DFT results

* HfZrFe4 (space group P-6m2): RPBE electronic density of states near the Fermi level (within about 0.4 eV) 0.901 states/eV per atom, spin polarisation of the electronic states near the Fermi level -9.57 %, maximum local spin moment 1.776 μ_B
* manganese metavanadate (MnV2O6) (space group C2/m, No. 12), neutral vacant oxygen site (site 3 of 3), 27-atom supercell: DFT (PBEsol) total magnetic moment per cell 15 μ_B, maximum local spin moment 3.634 μ_B
* SiGeN2O (100) surface (space group P21, No. 4), 9.5 Å thick film: DFT-LDA E_vac − E_CBM 3.99 eV
* TaNbSe3 (space group P21/m, No. 11): DFT (PBE) minimum interatomic distance 2.533 angstrom
* AuCuSn2 (001) surface (space group Pnnm, No. 58), 8.6 Å thick film: DFT-LDA theoretical band gap E_g 0.00 eV
* Si3C2Ge (110) surface (space group C2221, No. 20), 13.6 Å thick film: DFT (PBE) IP 4.80 eV
* Ge2SSe (space group P21/m), sheet, 1 layer: rev-vdW-DF2 heat of formation -0.19 eV atom⁻¹
* 2H Cu3Al martensite: DFT (r2SCAN) heat of formation -0.20 eV atom⁻¹ [measured: Cu3Al (phase not stated): formation enthalpy -16.8 kcal/mol (298 K)]
* CsGaSe3 (space group P21/c, No. 14): vdW-DF-cx theoretical minimum direct band gap 1.811 eV [measured: optical gap 2.17 eV (at an unstated temperature, by diffuse reflectance, on a powder)]
* PtCuAl4 (space group I422, No. 97), neutral aluminum on the platinum site, 24-atom supercell, elemental reference states: LAK (remark: doubtful: it includes the strain energy of another functional's geometry) energy of formation 2.49 eV
* InGaAlAs3 (010) surface (space group Imm2, No. 44), 8.2 Å thick film: PET-OMAD-S (machine-learned potential) surface energy γ 0.62 J/m²
* InGaS3 (space group R3c): DFT (PBE) unit cell dimension a 6.444 angstrom, lattice constant c 17.30 angstrom, theoretical density 4.496 g/cc, ⟨d_NN⟩ 2.455 angstrom, minimum interatomic distance 2.425 angstrom
* MgZnO2 (10-10) surface (space group R-3m, No. 166), 3.5 Å thick film: DFT (PBEsol) E_vac − E_CBM 3.98 eV
* WSeTe (space group P-3m1, No. 164), neutral selenium on the tungsten site, 24-atom supercell, elemental reference states: PET-MAD-S 1.6 (machine-learned potential) (remark: doubtful: it includes the strain energy of another functional's geometry) energy of formation 3.49 eV
* YSc7N8 (space group C2/m), O substituting for N (site 3 of 4), 12.5% O: DFT (PBEsol) unit cell dimension a 20.90 angstrom, b-axis length 3.193 angstrom, lattice constant c 5.521 angstrom, mean dopant–neighbour distance over the 6 closest atoms 2.309 angstrom, volume change per atom -0.502 %
* LiCuGa2S4 (space group I-42m, No. 121): DFT (PBEsol) unit cell dimension a 5.264 angstrom, lattice constant c 11.04 angstrom